Simulation summary

Measurements on unstrained SrCoO3 (Pm-3m) find a volume of 11.23 Å³/atom (diffraction). According to SevenNet-l3i5 (machine-learned potential), cubic perovskite SrCoO₃ (Pm3̄m) (-2% biaxial strain parallel to (111)) has a volume of 11.3 Å³ per atom.
Experiment gives unstrained BaTiO3 (R3m) a volume of 12.84 Å³/atom (diffraction). At the SevenNet-0 (machine-learned potential) level, rhombohedral BaTiO₃ (uniaxially strained by -1.5% along [0001]) shows a volume of 13.4 Å³ per atom.